Q: What does r2SCAN give for Ba2CrAlO5 (space group Imma)?
A: The largest atomic spin magnetic moment is 2.850 μ_B.

Q: What does PET-MAD-S 1.6+D3(BJ) (machine-learned potential) give for InSc3N4 (space group Pmmm, #47) (+3% shear strain between [100] and [010])?
A: The strain energy is 4.986 meV/atom and the shear component of the stress tensor is 4.665 GPa.

Measurements on GaAgSe2 (I-42d) find a band gap of 1.83 eV (direct).
Q: What does HSE06@PBE give for chalcopyrite GaAgSe2?
A: The calculated bandgap is 1.27 eV.

Q: What does PBEsol give for TaW4Mo3 (space group Cmmm) (-1% uniaxial strain along [010])?
A: The calculated bandgap is 0.00 eV.

Q: What does LDA give for monoclinic NbAlO4?
A: The average volume per atom is 11.5 Å³/atom.

Task: estimate the rev-vdW-DF2 result for Mo4SeTe7 (space group Pm) (+1.5% biaxial strain in the (001) plane).
Answer: mean biaxial stress (tension positive) 2.226 GPa

Task: estimate the MACE-MPA-0 (machine-learned potential) result for Co2RuSi6 (space group P-3m1, #164).
Answer: bulk modulus K 173 GPa

Task: estimate the LDA result for MoW2GeSi5 (space group Cm, #8) (remark: doubtful).
Answer: D(E) averaged from about 0.2 eV below to about 0.2 eV above E_F 0.108 states/eV per atom

Measurements on Nb2O5 (high-temperature form, P2/m) find a formation enthalpy of -454 kcal/mol (298 K).
Q: What does MACE-MPA-0 (machine-learned potential) give for Nb2O5 (space group I4/mmm, #139)?
A: The formation energy is -2.60 eV atom⁻¹.

Q: What does MACE-MPA-0 (machine-learned potential) give for K3ClI2 (space group P-3m1, #164)?
A: The formation energy is -1.76 eV atom⁻¹.

Q: What does LDA give for Zn3MgO4 (space group P3m1, #156) (+1% biaxial strain in the (0001) plane)?
A: The average volume per atom is 11.7 Å³/atom.

As measured, unstrained GaP (F-43m) has a band gap of 2.26 eV (approximate).
Task: estimate the RPBE+D3 result for zinc-blende GaP (space group F-43m, #216) (+1.2% biaxial strain in the (001) plane).
Answer: calculated bandgap 1.50 eV

Q: What does PBE+D3(BJ) give for Hg4GaVO8 (space group F222) (+5.4% shear strain between [001] and [010])?
A: The strain energy is 0.787 meV/atom and the shear component of the stress tensor is 0.307 GPa.

Q: What does RPBE give for Hg2SeTe (space group P3m1, #156)?
A: The average volume per atom is 35.4 Å³/atom.

In experiments on TiO2 (P42/mnm), the electronic permittivity is 6.34 (average over crystal directions). In experiments on TiO2 (anatase, I41/amd), the refractive index is 2.554 (at 589 nm). In experiments on TiO2 (phase not stated), the size of the birefringence is 0.287 (single crystal).
Task: estimate the PBEsol result for TiO2 (space group P42/nmc, #137).
Answer: lowest zone-center optical phonon frequency (negative if imaginary) -99.05 cm-1, average high-frequency dielectric constant 7.982, zero-frequency electronic refractive index (directional average) 2.825 and birefringence Δn (n_e − n_o) -0.445

Q: What does LDA give for TaNbO5 (space group Pm) (+1% biaxial strain in the (010) plane) (remark: doubtful)?
A: The m_h* (harmonic average over directions) is 2.138 m₀.

Q: What does PBEsol give for SiSn (space group P63mc, #186)?
A: The Hill-averaged shear modulus G_H is 38.38 GPa, the E_Hill is 95.38 GPa, the stiffness matrix element C11 is 119.0 GPa, the stiffness matrix element C12 is 38.08 GPa, the stiffness matrix element C13 is 26.36 GPa and the stiffness matrix element C33 is 136.7 GPa.

Task: estimate the PBEsol result for CuCo (space group P-6m2, #187).
Answer: average volume per atom 10.9 Å³/atom

Q: What does PBEsol give for Ge3Si3N8 (space group Cc)?
A: The calculated bandgap is 3.06 eV.

When unstrained Cr2CuSe4 (Fd-3m) is measured, the volume is 19.72 Å³/atom (293 K, diffraction).
Q: What does PBEsol give for spinel Cr2CuSe4 (+1.6% uniaxial strain along [001])?
A: The average volume per atom is 19.2 Å³/atom.

Q: What does SevenNet-0 (machine-learned potential) give for Rb2Cu3S4 (space group Fmmm) (remark: without LO-TO splitting)?
A: The ω_max(Γ) is 294 cm-1.

Task: estimate the optB88-vdW result for RuTi (space group Pm-3m, #221) (at 3 GPa).
Answer: D(E) averaged from about 0.2 eV below to about 0.2 eV above E_F 0.278 states/eV per atom and average v_F 6.798 10⁵ m/s

Task: estimate the LDA result for CoPt2MnB2 (space group Cm, #8).
Answer: D(E) averaged from about 0.2 eV below to about 0.2 eV above E_F 0.772 states/eV per atom, spin polarization near the Fermi level -21.12 % and largest atomic spin magnetic moment 2.568 μ_B

Task: estimate the LDA result for a two-dimensional (2D) nanosheet of SnWSe4.
Answer: D(E) averaged from about 0.2 eV below to about 0.2 eV above E_F 0.461 states/eV per atom

Q: What does PET-OMat-S (machine-learned potential) give for TaTiGe2Si2 (space group F222, #22)?
A: The bulk modulus K is 143 GPa.

Task: estimate the r2SCAN result for Fe3Co4Ni2Si3 (space group P-3m1) (remark: doubtful: the average over energy may be far from the value at the Fermi level itself, and can even change the other way).
Answer: D(E) averaged from about 0.4 eV below to about 0.4 eV above E_F 0.506 states/eV per atom

Task: estimate the PET-MAD-S 1.6+D3(BJ) (machine-learned potential) result for Ga2TeSe (space group R3m).
Answer: average volume per atom 27.2 Å³/atom

Task: estimate the vdW-DF2 result for PbNa2O2 (space group C2/c, #15).
Answer: calculated direct gap E_g,dir 1.943 eV

Task: estimate the PBE+U result for Sn5Co6Eu3 (space group Immm, #71).
Answer: calculated band gap on the k-point mesh, which may exceed the true gap (0 if below 0.1 eV) 0.00 eV

In the lab, Mo0.5W0.5Se2 (monolayer, P63/mmc) shows an optical gap of 1.57 eV (monolayer, 300 K, photoluminescence).
Task: estimate the GFN1-xTB (tight binding) result for MoWSe4 (space group Pmma, #51) (+3% biaxial strain in the (100) plane).
Answer: calculated bandgap 0.98 eV

Task: estimate the PBE result for TaGe (space group Fm-3m, #225).
Answer: isotropic Poisson ratio (VRH) 0.321, polycrystalline longitudinal sound velocity 4.487 km/s, S-wave velocity of the polycrystalline material 2.304 km/s and Debye characteristic temperature from elastic data 292.3 K

Q: What does PET-MAD-S 1.6 (machine-learned potential) give for SnHgN2 (space group R3m, #160) (-2.4% uniaxial strain along [11-20])?
A: The average volume per atom is 16.2 Å³/atom.